Simulation summary

WC predicts that hexagonal close-packed lutetium (+1.5% axial strain in the [11-20] direction) has a density of electronic states g(E) within roughly 0.2 eV on either side of the Fermi level of 1.726 states/eV per atom and a mean carrier speed at the Fermi energy of 2.917 10⁵ m/s.
PBEsol predicts that Ag2CuSn2 (space group C2/m) has an average Sn-site bond length (12 nearest neighbors) of 3.046 Å.
r²SCAN gives Sr2Sn2Bi (space group Cmmm) a density of electronic states g(E) within roughly 0.2 eV on either side of the Fermi level of 0.308 states/eV per atom.
r2SCAN+D3(BJ) gives C4H4N8O2 (space group P2_1/c) an average electron effective mass of 4.87 m_0.
PBEsol+U gives Ca2USb2O10 (space group C2/m) a hole effective mass (harmonic mean over directions) of 1.926 m_0.
PBEsol predicts that Gd3SnC (space group Pm-3m) (constrained to the Gd3SnO lattice) has a magnetic moment of 4.3 Bohr magnetons per atom.
optB86b-vdW gives L12 Cu3Au (space group Pm-3m) a ΔHf of 0.0 eV/atom. In experiments on Cu3Au (Pm-3m), the formation enthalpy is -29 kJ/mol (320 K).
AK13 predicts that Fr2KGaCl6 (space group Fm-3m) (remark: doubtful) has a hole effective mass (harmonic mean over directions) of 5.129 m_0.
rVV10 gives AlBNSb (space group P3m1) a ΔHf of 0.1 eV/atom.
PET-OMat-S (machine-learned potential) gives Ti2Tl3 (space group Fdd2) an atomic volume of 22 Å^3/atom.
MACE-MPA-0 (machine-learned potential) gives Na2HfTaO6 (space group P4/mmm) a min. optical phonon freq. at Γ (imag. as negative) of -93.97 1/cm.
PET-OMat-S (machine-learned potential) predicts that Au7Ge (space group Fm-3m) has a ΔHf of 0.0 eV/atom.